First-principles data

Within GGA-PBEsol, a sheet of PbSe (-1% uniaxial strain in its plane, at right angles to a shortest lattice vector) is found to have an orientationally averaged effective hole mass (harmonic average) of 0.113 m_0, a strain energy E_s of 0.524 meV atom⁻¹ and a σ_2D (uniaxial, tensile positive) of -0.349 N/m.

BaSrTi2Se6 in P4/mmm, no. 123 (at a pressure of 8 GPa) was studied in DFT-LDA (remark: doubtful), where its electronic density of states near the Fermi level (within about 0.2 eV) equals 0.311 states/eV per atom.

TaHfC2 in P63mc was studied in r²SCAN (remark: doubtful), where its electronic density of states near the Fermi level (within about 0.2 eV) equals 0.348 states/eV per atom.

HfNbC2 in P4/mmm was studied in GGA-PBE, where its ΔE_f equals -0.82 eV atom⁻¹.

Zr4VN5 in R-3m, no. 166 was studied in PET-OMat-S (machine-learned potential), where its average volume per atom equals 11.5 Å3/atom.

Within r²SCAN, wurtzite beryllium oxide in P63mc, no. 186 (under biaxial strain of -1% in the (0001) plane) is found to have an average volume per atom of 6.9 Å3/atom. Measurements on unstrained BeO (P63mc) find a volume of 6.90 Å³/atom (diffraction).

cadmium telluride (under biaxial strain of +1.5% in the (001) plane) was studied in r²SCAN, where its lowest Γ-point phonon frequency excluding acoustic modes (imaginary reported as negative) equals 133.0 1/cm.

Within GGA-PBEsol, Ga3AlP3Sb in P3m1, no. 156 (lattice parameters set to Ga3AlAs3Sb values) is found to have a G_H of 35.54 GPa, a Young's modulus (Voigt–Reuss–Hill average) of 84.91 GPa, an elastic constant C11 of 93.02 GPa, an elastic constant C12 of 27.71 GPa, an elastic constant C13 of 13.45 GPa and an elastic constant C33 of 122.3 GPa.